compound & space group & case & method & remark & result & experiment \\
\hline
RbAg2YCl6 & R-3 & - & SevenNet-l3i5 (machine-learned potential) & - & elastic constant C44 3.81 GPa; Poisson's ratio (Hill average) 0.367; longitudinal speed of sound in a polycrystal 2.455 km/s; transverse speed of sound in a polycrystal 1.126 km/s; elastic Debye temperature 117.7 K & - \\
Li$_{2}$TeSeO$_{6}$F$_{2}$ & Cm & - & GGA-PBEsol & doubtful: it includes the strain energy of another functional's geometry & energy of mixing from LiSeO3F and LiTeO3F in the C2/m structure 3.592 meV/atom & - \\
GaAl$_{4}$As$_{5}$ & Imm2 & - & PET-MAD-S 1.6 (machine-learned potential) & - & lowest optical phonon at the zone centre (negative if imaginary) 69.65 cm⁻¹; mean lattice thermal conductivity at 300 K 42.32 W/(m K); mean lattice thermal conductivity at 300 K with a single isotope of each element 42.75 W/(m K) & - \\
Cs$_{2}$BaMnBr$_{6}$ & P-3m1 & - & HSE06 & - & formation energy -1.94 eV/atom & - \\
Hf$_{6}$TaNbAl$_{4}$ & C2/m & - & r2SCAN+SOC & - & density of states within about 0.4 eV of the Fermi level 0.749 states/eV per atom & - \\
Ir$_{2}$InCd & P4/mmm & - & MS-PBEl & - & volume 16.5 Å³/atom & - \\
TaSn$_{3}$S$_{4}$Se$_{4}$ & P3m1 & - & HSE06+D3(BJ) & - & computed band gap 0.00 eV & - \\
sulfur(IV) oxide (SO$_{2}$) & Aea2 & at 3 GPa & rVV10 & without LO-TO splitting & highest zone-center phonon frequency 1213 cm-1 & SO2 (Aea2) at ambient pressure: highest zone-centre phonon 1322 cm⁻¹ (infrared absorption) \\
V4Cu2CN & P-3m1 & - & PET-OMAD-S (machine-learned potential) & - & bulk modulus 179 GPa & - \\
FeMoAl & P-3m1 & - & GGA-PBEsol & not the ground state & density of states within about 0.4 eV of the Fermi level 0.739 states/eV per atom; spin polarisation near the Fermi level 22.52 %; shear modulus (Hill average) 67.15 GPa; Young's modulus (Hill average) 180.8 GPa; elastic constant C11 339.4 GPa; elastic constant C12 153.1 GPa & - \\
hcp elemental cadmium & P6$_{3}$/mmc & - & PET-OMat-S (machine-learned potential) & doubtful: it relaxed to a cell whose proportions differ from the given one's by over 8% & volume 22.7 Å³/atom & volume 21.59 Å³/atom (diffraction) \\
TiTaMo$_{2}$ & F-43m & - & vdW-DF2 & - & density of states within about 0.2 eV of the Fermi level 1.104 states/eV per atom; mean Fermi velocity 5.134 10⁵ m/s & - \\
CsCu$_{2}$BiCl$_{6}$ & R-3 & at 1 GPa & r²SCAN & - & change in volume -5.155 % & - \\
Sc$_{2}$Se$_{2}$Te & Immm & at 1 GPa & LAK & - & volume 27.7 Å³/atom & - \\
HfTa$_{2}$Zr$_{3}$N$_{6}$ & P-6m2 & - & r²SCAN & doubtful & resistivity from phonons at 300 K (along c) 28.73 μΩ cm & - \\
Sr$_{2}$CuZnO$_{4}$ & P4/mmm & - & HSE06 & - & formation energy -1.77 eV/atom & - \\
SrSc2HfO6 & R3 & - & HSE06 & - & computed smallest direct gap 6.415 eV & - \\
RhCu$_{2}$Al & I4/mmm & - & LDA & - & volume 12.2 Å³/atom & - \\
Sc2InAlN4 & Pm & +0.5% biaxial strain in the (010) plane & PET-OMAD-S (machine-learned potential) & - & volume 13.5 Å³/atom & - \\
KSrSCl & R3m & - & PET-OMat-S (machine-learned potential) & - & formation energy -2.03 eV/atom & - \\
RuGa2 & Fddd & at 1.5 GPa & v2-sregTM & - & computed band gap 0.20 eV & RuGa2 (Fddd) at ambient pressure: optical gap 0.85 eV (300 K, direct) \\
CsKPdGe2 & P-6m2 & - & MACE-MPA-0 (machine-learned potential) & - & formation energy 0.00 eV/atom & - \\
AlInN$_{2}$ & P-4m2 & - & LDA & - & energy of mixing from AlN and InN in the F-43m structure 52.62 meV/atom & - \\
Zr$_{2}$N & I4$_{1}$/amd & - & PET-OMat-S (machine-learned potential) & - & volume 16.5 Å³/atom & - \\